Calculated properties

C1 Nb1 Ta1 (No. 156), +4.5% biaxial strain parallel to (10-10) by rSCAN => calculated band gap E_g 0.0 eV
scheelite HfGeO4, uniaxially strained by +2.25% along [110] by PBEsol => calculated band gap E_g 3.8 eV
B1 Ga1 N1 P1 (No. 31) by PBEsol => calculated band gap E_g 0.9 eV
Ta3Mo2CrN6 (C2/m), -2.25% biaxial strain in the (001) plane, other dimensions held by PBEsol => calculated band gap E_g 0.0 eV
Ge1 Ni1 Pd1 Si1 (No. 31), sheared by +1.5% between the [100] and [010] axes by PBE => calculated band gap E_g 0.0 eV
Ca1 O6 Pb1 Zr2 (No. 99) by r2SCAN => calculated band gap E_g 3.4 eV
As1 Ba1 F1 Zn1 (No. 129) by GW (G0W0@PBEsol) => calculated band gap E_g 0.9 eV
C1 N4 Ti3 V2 (No. 160), under 9 GPa pressure by PBE => calculated band gap E_g 0.0 eV
AsAlO3 (R3m), at 3 GPa by r2SCAN => calculated band gap E_g 4.2 eV
tetragonal BaTiO3 (P4mm), -3% uniaxial strain along [001] by GW (G0W0@LDA) => calculated band gap E_g 3.3 eV; vs measured: unstrained BaTiO3 (tetragonal, P4mm): band gap = 3.3 eV
AlSb (F-43m) by HSE06@PBE => calculated band gap E_g 1.7 eV; vs measured: band gap = 1.58 eV (sphalerite, 300 K, indirect)
Ba3 N8 O6 P6 (No. 147), sheared by +1.5% between the [1-100] and [11-20] axes by PBEsol => calculated band gap E_g 4.5 eV
Ga8 Ti1 (No. 139) by PBE => calculated band gap E_g 0.0 eV
Al2 As1 Ga1 Sb2 (No. 44), under 4.5 GPa pressure by PBEsol+D3(BJ) => calculated band gap E_g 0.6 eV
Al5 Hf3 (No. 47) by PBEsol => calculated band gap E_g 0.0 eV
Ga2AlP3 (P3m1), +2.4% shear strain between [11-20] and [1-100] by HSE06@PBE => calculated band gap E_g 2.2 eV
ordered TiTa0.5Nb0.5B4 (No. 47), +3% biaxial strain parallel to (100) by PBEsol => calculated band gap E_g 0.0 eV
β-ZrNCl by PBE+D3(BJ) => calculated band gap E_g 1.8 eV; vs measured: band gap = 2.5 eV
In1 S1 (No. 194), under 1.5 GPa pressure by PBE+D3(BJ) => calculated band gap E_g 0.0 eV; vs measured: In1 S1 (orthorhombic, Pnnm) at ambient pressure: band gap = 1.9 eV
Cd1 O6 Sc2 Sn1 (No. 187) by PBE => calculated band gap E_g 0.0 eV
La4 O9 Y2 (No. 12) by HSE06@PBE => calculated band gap E_g 5.6 eV
F1 Li1, uniaxially strained by +1% along [001], zero transverse strain by HSE06@PBE => calculated band gap E_g 10.9 eV; vs measured: unstrained F1 Li1 (Fm-3m): band gap = 13.6 eV (direct, at zone centre)
ordered Mg0.2Hg0.8S (No. 119) by PBE0 => calculated band gap E_g 1.6 eV
Al1 N1 by PBE => calculated band gap E_g 4.2 eV; vs measured: band gap = 6.0 eV (hexagonal)
Ba2TiSnO6 (Fm-3m), +2.25% biaxial strain in the (110) plane by LDA => calculated band gap E_g 2.3 eV
Ge2 Si3 Sn1 (No. 44), uniaxially strained by -1.6% along [100] by PBE0 (remark: doubtful: the step to a band edge, which was taken from another method's bands, may not hold here) => calculated band gap E_g 1.5 eV
Cl1 H1 Li2 O1 (No. 62), -1.2% biaxial strain parallel to (001) by PBEsol => calculated band gap E_g 5.2 eV
Mo1 S1 Se1 (No. 187) by HSE06@PBE => calculated band gap E_g 0.9 eV; vs measured: Mo1 S1 Se1 (P3m1): optical gap = 1.78 eV (film, 1 layer, 0 K, photoluminescence of the neutral exciton)
ordered InTe0.25Se0.625S0.125, two-dimensional crystal by HSE06@PBE => calculated band gap E_g 2.3 eV
Al1 La2 O6 Sc1 (No. 12), lattice fixed to that of La2LuAlO6 by LDA => calculated band gap E_g 3.9 eV
fluorite-type SnO2 (No. 225) by PBE+D3(BJ) (remark: doubtful: the gap is so narrow that the bands may be crossed or inverted) => calculated band gap E_g 0.1 eV; vs measured: SnO2 (rutile, P42/mnm): band gap = 3.62 eV (298 K)
Hf1 Se2 Te2 W1 (No. 156) by rVV10 => calculated band gap E_g 0.0 eV